crystal & space group & experiment & functional & remark & formation energy per atom [eV/atom] \\
\hline
AuAg3In3Ga & No. 38 & - & rSCAN & doubtful: it includes the strain energy of another functional's geometry & 0.0 \\
Y3Si6N11 & No. 100 & - & PBEsol & - & -1.5 \\
InLiO & P4/mmm & - & PBE & - & -1.1 \\
B2 RuAl & Pm-3m & formation enthalpy = -109 kJ/mol (calorimetry) & SevenNet-0 (machine-learned potential) & - & -0.7 \\